Simulation summary

Formula & Symmetry & System & experiment & Functional & Remark & Result \\
\hline
monoclinic Y6AsSb5 & C2/m & - & - & SevenNet-l3i5 (machine-learned potential) & - & K_0 62 GPa \\
monoclinic Ba6SSe5 & C2/m & phosphorus dopant on a selenium site (P_{Se}) (site 2 of 3), 1 of 15 replaced & - & DFT-PBEsol & - & total spin moment per cell 1 μ_B; maximum local spin moment 0.606 μ_B \\
MoRu6 & - & film with its surfaces parallel to the (001) planes, ~12 Å thick ({210} of the parent cubic lattice), outermost Ru replaced by Co & - & DFT (LDA) & - & work function φ 4.74 eV \\
LuBiO4 & P2/c & (001) surface, 5.4 Å film & - & DFT-HSE06 & - & calculated lowest direct band-gap energy E_dir 2.873 eV \\
triclinic Ba2MgAl2As4 & P-1 & silver dopant on a magnesium site (Ag_{Mg}), 1 of 4 replaced & - & PBEsol+D3(BJ) & doubtful: it includes the strain energy of another functional's geometry & substitution energy E_sub 1.81 eV \\
hexagonal LiO & P63/mmc & - & optical gap = 3.0 eV (powder, 295 K, UV/Vis diffuse reflectance) & HSEsol & - & calculated largest energy gap near the Fermi level 4.321 eV; calculated occupied-unoccupied gap 4.321 eV \\
tetragonal Sc2Ni2In & P4/mbm & (100)-oriented surface, thickness t = 3.5 Å & - & DFT (LDA) & doubtful & DOS within ~0.2 eV of E_F 0.833 states/eV per atom \\
hexagonal Ti3Co2Au3 & P-62m & - & - & vdW-DF3-opt2 & - & DOS within ~0.2 eV of E_F 0.773 states/eV per atom \\
tetragonal Mg4Pd3In & P4/mmm & neutral missing indium atom (v_{In}), cell size N_atoms = 32 & - & DFT-HSE06 & - & DOS within ~0.4 eV of E_F 0.284 states/eV per atom \\
triclinic Pd2Ag5 & P-1 & neutral missing silver atom (v_{Ag}) (next to 8 Ag and 4 Pd), cell size N_atoms = 28 & - & DFT-r2SCAN & - & DOS within ~0.4 eV of E_F 0.270 states/eV per atom \\
Ga5Al3As6Sb2 & Pm & neutral As vacancy (site 6 of 6), 32-atom cell & - & DFT-r2SCAN & - & calculated occupied-unoccupied gap 0.000 eV \\
monoclinic ScBiO3 & P21/c & (001)-oriented surface, thickness t = 11.3 Å & - & DFT-HSE06 & - & calculated lowest direct band-gap energy E_dir 4.208 eV \\
HfPt2Se4S2 & P1 & - & - & HSE06+D3(BJ) & doubtful: the cells may differ in a second way, such as a distortion that only some of them made, so their differences needn't come from the stated change & calculated energy band gap 1.04 eV \\
tetragonal Pb3Sn2SeTe4 & I4/mmm & (110)-oriented surface, thickness t = 9.5 Å & - & DFT (LDA) & - & ionisation energy 4.46 eV \\
orthorhombic Ge4Se3Te & Pmn21 & chlorine dopant on a tellurium site (Cl_{Te}), 1 of 4 replaced & - & DFT-r2SCAN & - & cell parameter a 11.56 Å; b 5.833 Å; lattice parameter c 5.827 Å; ⟨d⟩ from the doped site to its 6 NNs 3.028 Å; volumetric strain based on volume per atom -0.955 % \\
tetragonal SrCuIn3 & I4mm & (100)-oriented surface, thickness t = 4.5 Å & - & optPBE-vdW & doubtful: it includes the strain energy of another functional's geometry & surface energy per unit area 0.74 J/m2 \\
monoclinic La3CuO6 & P2/m & (110)-oriented surface, thickness t = 6.3 Å & - & DFT-PBEsol & - & calculated energy band gap 0.96 eV \\
orthorhombic TiRh6Al5 & Cmmm & - & - & DFT-PBEsol & without LO-TO splitting & highest Γ-point phonon frequency 390 1/cm \\
Sc2InSe & R-3m & Sn substituting for In, 1 in 7 & - & DFT-r2SCAN & - & substitution energy E_sub -0.43 eV \\
tetragonal Fe3S & I-4 & (100)-oriented surface, thickness t = 8.9 Å & - & DFT-HSE06 & doubtful & work function φ 4.11 eV \\
tetragonal YCrPt6 & P4/mmm & - & - & DFT-r2SCAN & - & cell parameter a 3.995 Å; lattice parameter c 8.045 Å \\
Na2MnH6 & Fm-3m & - & - & DFT-PBEsol & - & conduction-band effective mass 1.60 mₑ \\
tetragonal Ta2NbMo3 & P4/mmm & (110)-oriented surface, thickness t = 6.8 Å & - & DFT-HSE06 & - & work function φ 4.73 eV \\
orthorhombic CoGe & Pnma & - & - & DFT-PBEsol & - & DOS within ~0.2 eV of E_F 0.797 states/eV per atom \\
triclinic Hf2Ta3Mo3C8 & P1 & neutral tantalum on the hafnium site (Ta_{Hf}) (site 1 of 2), 32-atom supercell, elemental reference states & - & DFT-HSE06 & doubtful: it includes the strain energy of another functional's geometry & ΔE_f 0.60 eV \\
rhombohedral SrAuAg2 & R3m & cadmium dopant on a silver site (Cd_{Ag}) (10-fold site), 1 of 16 replaced & - & DFT-r2SCAN & - & DOS within ~0.4 eV of E_F 0.315 states/eV per atom \\
CaTi2O4-type MgAl2O4 & - & palladium dopant on an aluminum site (Pd_{Al}), 1 of 12 replaced & - & r2SCAN+D3(BJ) & - & total spin moment per cell 1 μ_B; maximum local spin moment 0.600 μ_B \\
Co2Ge3O8 & C2/m & (100) surface, 14.3 Å film & - & DFT-HSE06 & doubtful: two programs disagree under PBEsol & calculated energy band gap 3.67 eV \\
tetragonal SrPd2GaSi & P4/nmm & (100)-oriented surface, thickness t = 8.6 Å & - & HSE03 & doubtful: it includes the strain energy of another functional's geometry & surface energy per unit area 0.93 J/m2 \\
monoclinic Ag5CuAl4 & Pm & neutral missing silver atom (v_{Ag}) (site 3 of 5), 40-atom supercell, elemental reference states & - & PET-OMat-S (machine-learned potential) & - & ΔE_f 0.37 eV \\
tetragonal LaCuCoP2 & I-4m2 & (100)-oriented surface, thickness t = 5.9 Å & - & PBEsol+DMFT & - & largest long-lived d-shell local moment in the paramagnetic state 0.446 μ_B; maximum short-time (τ = 0) d-shell moment 1.455 μ_B; quasiparticle mass renormalization 1.232 \\
orthorhombic K2CuVS4 & Fddd & arsenic dopant on a sulfur site (As_{S}), 1 of 16 replaced & - & DFT-HSE06 & - & cell parameter a 5.445 Å; b 13.11 Å; lattice parameter c 23.05 Å; ⟨d⟩ from the doped site to its 2 NNs 2.351 Å; volumetric strain based on volume per atom 1.115 % \\